Calculated properties

Compound, Symmetry, System, Theory, Remark, Result, expt.
KNbO3, Amm2, at 2.5 GPa, PBEsol, -, volume 12.6 Å³/atom, KNbO3 (Amm2) at ambient pressure: volume = 12.94 Å³/atom (diffraction)
Mn3Co5Ni2, P3m1, -, PET-OMat-S (machine-learned potential), -, volume 10.7 Å³/atom, -
CaSn2Te3, P-3m1, +2% biaxial strain in the (0001) plane, r²SCAN, -, computed smallest direct gap 0.795 eV, -
Al₅NiRu₄, No. 12, -, r²SCAN, -, bulk modulus 211 GPa, -
BiLaZn₂O₆, No. 148, shear strain of +5.4% between the [11-20] and [1-100] directions, evGW@r²SCAN, -, computed band gap 4.41 eV, -
Pb6STe5, C2/m, -1% biaxial strain in the (010) plane, HSE06, -, computed band gap 1.04 eV, -
CTe2, Pnma, -, LDA, -, mean electron effective mass 0.82 m_e, -
TeAsBr, No. 12, lattice fixed to that of TeAsI, r²SCAN+D3(BJ), -, computed band gap 0.63 eV, -
PbTaNbV2O11, R3m, -, r²SCAN, -, lattice constant a 5.566 Å; lattice constant c 27.23 Å; density 5.175 g/cm³; mean distance to the nearest neighbour 1.808 Å; shortest distance from Ta to its first shell of neighbours 1.930 Å; longest distance from Ta to its first shell of neighbours 2.013 Å, -
CrRh2Pb, I4/mmm, -1% biaxial strain in the (001) plane, TM, -, net magnetic moment 0.00 μB/atom, -
Zn₄Ni₂ScY₅, No. 12, (001) in-plane biaxial strain of +3%, HSE06, -, computed band gap 0.00 eV, -
alpha-titanium aluminum carbide 312, -, -, HSE06, -, volume 12.5 Å³/atom, -
Pd₁₂WMg₃, No. 123, -, HSE06, -, computed band gap 0.00 eV, -
C₁₀H₁₈Br₂N₄S₂Sn, No. 2, -, DD-PBE0, -, computed smallest direct gap 5.749 eV, -
Ti2Co4AlIr, P4/mmm, -, r²SCAN, -, computed band gap 0.00 eV, -
ZnCdMg₂O₄, No. 156, (0001) in-plane biaxial strain of -1.2%, HSE06, -, computed smallest direct gap 2.214 eV; hole mass (harmonic mean over directions) 1.231 m_e, -
Pt₃Pd₂Co₃, No. 156, -, EAM (force field), -, bulk modulus 220 GPa, -
Pb₃Ge₂O₇, No. 167, -, r²SCAN, -, mean electron effective mass 0.81 m_e, -
Si₅Ge₄Sn, No. 44, external pressure of 4 GPa, PBEsol, -, volume 21.3 Å³/atom, -
zinc-blende ZnSe, F-43m, +2.4% shear strain between [110] and [001], WC, -, energy relative to the unstrained cell 1.274 meV/atom; shear stress 0.790 GPa, -
TaLaMg₂O₆, No. 148, external pressure of 5 GPa, PBEsol, -, volume 12.4 Å³/atom, -
AuSnSb, P3m1, -, HSE06, doubtful: it includes the strain energy of another functional's geometry, formation energy -0.03 eV/atom, -
V₂Ag₃LiK₂O₈, No. 81, -, LC-ωPBE, -, computed smallest direct gap 8.528 eV, -
Zr6ZnBi2, P-62m, -, SOGGA11, -, density of states within about 0.2 eV of the Fermi level 0.638 states/eV per atom, -
Ba₂P₂O₇ (barium diphosphate), No. 12, -, PBEsol, -, hole mass (harmonic mean over directions) 2.761 m_e, -
Al₅GaInP₇, No. 160, -, HSE06, -, bulk modulus 87 GPa, -
Pt₂Au₇, No. 162, -, EAM (force field), -, bulk modulus 168 GPa, -
TiWCSi, R3m, +1.2% biaxial strain in the (0001) plane, PET-MAD-S 1.6 (machine-learned potential), -, "energy relative to the unstrained cell 3.574 meV/atom; mean in-plane stress, positive in tension 3.754 GPa", -
IrCr, No. 123, lattice fixed to that of VIr, GAM, -, net magnetic moment 1.12 μB/atom, -
AlIn₃As₂Sb₂, No. 115, +2.4% [100] uniaxial strain, MACE-MPA-0+D3(BJ) (machine-learned potential), -, volume 30.0 Å³/atom, -
Ga₂LaSb, No. 123, -, r²SCAN, -, formation energy -0.60 eV/atom, -
Bi₂Sb₂STe₅, No. 160, +1% [11-20] uniaxial strain, rev-vdW-DF2, -, volume 32.2 Å³/atom, -